Calculated properties

rSCAN run on tungsten(IV) sulfide, ultrathin sheet, ε_biax = +2% in plane (remark: without LO-TO splitting) finished: maximum zone-center phonon frequency (no LO-TO splitting) = 429 cm⁻¹
DFT-PBE run on aluminium nitride (space group P63/mmc, No. 194), +1.5% [11-20] uniaxial strain, lateral dimensions fixed (remark: without LO-TO splitting) finished: maximum zone-center phonon frequency (no LO-TO splitting) = 771 cm⁻¹; vs expt.: AlN (F-43m): highest zone-centre phonon 646 cm⁻¹ (film, infrared spectroscopic ellipsometry)
PET-OMAD-S (machine-learned potential) run on ordered TlCl0.5I0.5, ultrathin sheet, ε_biax = +3% in plane (remark: without LO-TO splitting) finished: maximum zone-center phonon frequency (no LO-TO splitting) = 155 cm⁻¹
PET-OMat-S+D3(BJ) (machine-learned potential) run on ordered In0.75Ga0.25Te0.25Se0.75 (space group P3m1, No. 156), at 1 GPa (remark: without LO-TO splitting) finished: maximum zone-center phonon frequency (no LO-TO splitting) = 250 cm⁻¹